Simulation summary

Formula, Symmetry, System, Functional, Remark, Result, measured
Hf3S4Se2, -, "freestanding sheet, uniaxial strain ε_yy = +1%, y in-plane and ⊥ shortest lattice vector", PBE0@PBE, -, electron affinity 4.34 eV, -
InGaAlAs3, No. 8, -, LDA, -, hole mass (harmonic mean over directions) 0.075 m_e, -
Ni3SnPbS2, R-3m, +3% biaxial strain in the (0001) plane, GGA-PBE, -, "density of states within about 0.2 eV of the Fermi level 0.499 states/eV per atom; energy relative to the unstrained cell 8.579 meV/atom; mean in-plane stress, positive in tension 2.532 GPa", -
TiPtSi4, No. 38, -, r²SCAN, -, density 6.912 g/cm³; mean distance to the nearest neighbour 2.559 Å; lattice constant a 4.269 Å; lattice constant b 3.429 Å; lattice constant c 11.66 Å; mean distance from the Pt site to its 10 nearest neighbours 2.667 Å, -
disilicon dinitride oxide (Si2N2O), No. 36, (001)-plane biaxial strain: +3%, MACE-MPA-0 (machine-learned potential), -, volume 12.8 Å³/atom, unstrained Si2N2O (Cmc21): volume 11.76 Å³/atom (diffraction)
Cs4ZnCl6, No. 229, -, PET-MAD-S 1.6 (machine-learned potential), -, shear modulus (Hill average) 9.84 GPa; Young's modulus (Hill average) 23.65 GPa; elastic constant C11 22.51 GPa; elastic constant C12 8.52 GPa; elastic constant C44 12.37 GPa, -
W2S3Se, No. 156, -, PBE+D3(BJ), -, volume 18.0 Å³/atom, -
ScCu2InO4, No. 164, -, HSE, -, theoretical smallest direct gap 3.080 eV, -
Al4PAs3, No. 25, "ε_biax = +2.25% in the (001) plane, all other strains zero", r²SCAN+D3(BJ), -, theoretical smallest direct gap 1.747 eV, -
HfZr, Pm-3m, -, SevenNet-l3i5 (machine-learned potential), -, formation energy 0.09 eV/atom, -
La2ScAlO6, No. 124, -, GGA-PBEsol, -, volume 11.9 Å³/atom, -
wurtzite magnesium telluride, -, -, PBE0, -, theoretical band gap 3.81 eV, "band gap 3.49 eV (β, wurtzite, direct)"
Sr2ZrRuO6, No. 87, uniaxially strained by +2% along [001], GGA-PBE, -, volume 13.4 Å³/atom, -
LiMgFeF6, P-31c, -, PBE+U, -, formation energy -3.18 eV/atom, -
Cd4Zn4Te7Se, P3m1, -, Stillinger-Weber (force field), -, volume 30.2 Å³/atom, -
copper antimony ditelluride (CuSbTe2), No. 166, -, GGA-PBEsol, -, density of states within about 0.2 eV of the Fermi level 0.344 states/eV per atom; mean Fermi velocity 8.719 10⁵ m/s, -
Li2BiAsF12, No. 2, -, GGA-PBE, -, volume 13.9 Å³/atom, -
Ge2STe, Cm, -0.75% biaxial strain in the (100) plane, LDA, -, lattice constant a 7.101 Å; lattice constant b 3.927 Å; lattice constant c 6.707 Å; density 5.728 g/cm³; mean distance to the nearest neighbour 2.574 Å; shortest distance from Ge to its first shell of neighbours 2.485 Å, -
lead zirconate titanate 50/50 (Pb2ZrTiO6), No. 38, -, SevenNet-0 (machine-learned potential), -, lowest optical phonon at the zone centre (negative if imaginary) 23.29 cm⁻¹, -
CoNiCuAl3, No. 63, -, r²SCAN+rVV10, -, density of states within about 0.4 eV of the Fermi level 0.469 states/eV per atom, -
SrPbTi2O6, No. 25, -, GGA-PBE, -, bulk modulus 58 GPa, -
A-type lutetium sesquioxide, No. 164, (0001)-plane biaxial strain: -1.5%, LAK, -, "energy relative to the unstrained cell 6.174 meV/atom; mean in-plane stress, positive in tension -5.167 GPa", -
Cs2AgYBr6, No. 123, "P4/mmm-ordered, unlike-pair fraction 33%", r²SCAN, -, volume 37.0 Å³/atom, -
Sn2SSe3, P-3m1, at 1.5 GPa, PBE+D3(BJ), -, hole mass (harmonic mean over directions) 0.494 m_e, -
hafnium germanate (HfGeO4), No. 59, -, LDA, doubtful: it includes the strain energy of another functional's geometry, formation energy -2.63 eV/atom, -
FeNiBAs, No. 6, at 6 gigapascals, GGA-PBEsol, -, volume 10.6 Å³/atom, -
V3BiSb, No. 166, (0001)-plane biaxial strain: -0.5%, r²SCAN, -, lattice constant a 5.587 Å; lattice constant c 20.13 Å; density 8.853 g/cm³; mean distance to the nearest neighbour 2.676 Å; shortest distance from Sb to its first shell of neighbours 2.754 Å; longest distance from Sb to its first shell of neighbours 2.786 Å, -
CaZrSb2, No. 166, -, GGA-PBE, -, theoretical band gap 0.00 eV, -
BaSnGe3O9, No. 188, -, GGA-PBEsol, -, theoretical band gap 2.93 eV, -
ZrBrCl, No. 129, at the lattice parameters of TiBrCl, optB86b-vdW, -, theoretical band gap 0.00 eV, -
RbKCrF5, C2/m, -, PBE+U, -, largest spin moment on one atom 2.900 μB, -
Al4P2AsSb, No. 25, at 3 gigapascals, PBE+D3, -, electron effective mass 0.26 m_e, -